Calculated properties

Within GGA-PBE, FeNiZnSn in P4mm is found to have a minimum optical phonon frequency ω$_{min}$ at the Γ point (imaginary modes negative) of 102.6 cm⁻¹. Within vdW-DF-cx, molybdenum trioxide-II is found to have a cell volume per atom of 12.7 Å^3/atom. When MoO3 (Pnma) is measured, the volume is 12.68 Å³/atom (293 K, diffraction).